Computed values

ordered Ge0.5Si2.5N4 in Pm, no. 6; DFT (PBEsol); lattice constant a 7.678 Å; lattice constant b 2.939 Å; lattice constant c 7.702 Å
ordered Sn0.25Si0.75 in Pmma, no. 51, Ga substituting for Sn (GaSn), 25% Ga; DFT (PBEsol); density of states within about 0.4 eV of the Fermi level 0.085 states/eV per atom
ordered Mg0.5Zn0.5O in R3m, no. 160; DFT (PBE); calculated widest gap near the Fermi level 1.433 eV; calculated gap between filled and empty levels 1.433 eV; vs experiment: Mg0.5Zn0.5O (alloy): band gap 4.5 eV (film)
Au, film, in (111) orientation,, about 7 Å thick, with Ag for the outermost Au; DFT (PBE); density of states within about 0.2 eV of the Fermi level 0.306 states/eV per atom
Sc2InGaO6 in R3; r2SCAN meta-GGA; density 5.358 g/cm³; mean distance to the nearest neighbour 2.023 Å; lattice constant a 5.287 Å; lattice constant c 14.23 Å; mean distance from In to its 6 nearest neighbours 2.200 Å; mean distance from Ga to its 6 nearest neighbours 2.024 Å
YScTa2O8 in P1, no. 1; MACE-MPA-0 (machine-learned potential); formation energy -3.4 eV/atom
Cs2SnI6 in Fm-3m; DFT (PBEsol); volume 43 Å³/atom; vs experiment: volume 43.67 Å³/atom (293 K, diffraction)
TiVO4 in Pmn2_1, no. 31; HSEsol; net magnetic moment 0.2 μB/atom
HfTiGe2Si2 in C2, (100) surface, 4.4 Å film; DFT (PBEsol); work function 4.3 eV
anatase IrO2 in I4_1/amd, no. 141, neutral native Ir interstitial (Ir_i), 30-atom cell, O-rich; DFT (PBEsol); formation energy 5.7 eV
HgBrI in P-4m2, no. 115; PBE+D3(BJ); lattice constant a 4.334 Å; lattice constant c 11.69 Å
RhCo2 (10-10) surface in P-3m1, no. 164, 6.8 Å film; DFT (PBE); work function 4.6 eV
In3AsSb2 (11-20) surface in P3m1, no. 156, 6.8 Å film; DFT (PBEsol); ionization energy 4.7 eV
HfNbAlC in P-3m1, no. 164, Zr substituting for Hf (ZrHf), 1 in 8; DFT (PBEsol); substitution energy 0.0 eV
Sr2HfSnO6 in I4/m, (100) surface, 8.5 Å film; MACE-MPA-0 (machine-learned potential); surface energy 1.2 J/m2
hcp Ru in P63/mmc, neutral Ru vacancy, 36-atom cell, from the pure elements; DFT (PBEsol); formation energy 3.1 eV